Computed values

An ultrathin sheet of gallium monosulfide (biaxial in-plane strain ε = +4.8%) was studied in DFT (LDA) (remark: without LO-TO splitting), where its highest-frequency Γ mode without LO–TO splitting equals 345 cm⁻¹. An ultrathin sheet of MoReS4 (biaxial in-plane strain ε = +1.6%) was studied in DFT-PBE, where its mean nearest-neighbour (NN) spacing equals 2.397 Å, its height difference Δz between the highest and lowest atoms equals 3.177 Å, its minimum first-shell coordination distance d_min of Mo equals 2.406 Å and its maximum first-shell Mo–neighbour separation r_max equals 2.471 Å. CaF2 (P42/mnm) was studied in HSE06@PBE, where its computed Eg^dir equals 8.924 eV. Measurements on CaF2 (fluorite, Fm-3m) find a smallest direct gap of 11.7 eV (single crystal, Γ15-Γ1 interband transition, above exciton peak, reflection spectra). N5Nb3Ti2 (R-3m) (biaxially strained by +0.5% in the (11-20) plane) was studied in DFT-PBE, where its cell volume per atom equals 10.4 Å³/atom. stannic fluoride (I4/mmm) was studied in PBE+D3(BJ), where its cell volume per atom equals 14.0 Å³/atom. In the lab, it shows a volume of 13.01 Å³/atom (diffraction). GaInS3 (R32) (biaxially strained by +1.6% in the (0001) plane) was studied in HSE06@PBE, where its computed Eg^dir equals 1.420 eV. As measured, unstrained GaInS3 (P61) has a band gap of 2.73 eV (imaging spectroscopic ellipsometry). Within DFT-PBE, KLaTi2O6 (Amm2) (+2% uniaxial strain along [001]) is found to have a minimum optical phonon frequency ω_min at the Γ point (imaginary modes negative) of 68.26 cm⁻¹, an average high-frequency dielectric constant of 5.877 and an orientationally averaged refractive index in the long-wavelength limit of 2.424. thortveitite-type indium digermanate (-0.5% strain applied along the [001] axis) was studied in PET-OMAD-S (machine-learned potential), where its cell volume per atom equals 13.0 Å³/atom. Experimentally, unstrained In2Ge2O7 (C2/m) has a volume of 12.73 Å³/atom (300 K, diffraction). Within DFT-PBEsol, Fe2Ni5 (C2/m) is found to have a minimum first-shell coordination distance d_min of Ni of 2.433 Å and a maximum first-shell Ni–neighbour separation r_max of 2.488 Å. Ge5N8Si (Pm) (biaxially strained by +1.5% in the (010) plane) was studied in BLYP, where its me* equals 0.29 m_0. Ga3InO6 (R3) was studied in DFT-PBEsol, where its cell volume per atom equals 10.4 Å³/atom. Within DFT-PBEsol, F2KSbSn2 (P-6m2) (under 2 GPa pressure) is found to have a DOS near EF (about ±0.2 eV) of 0.123 states/eV per atom.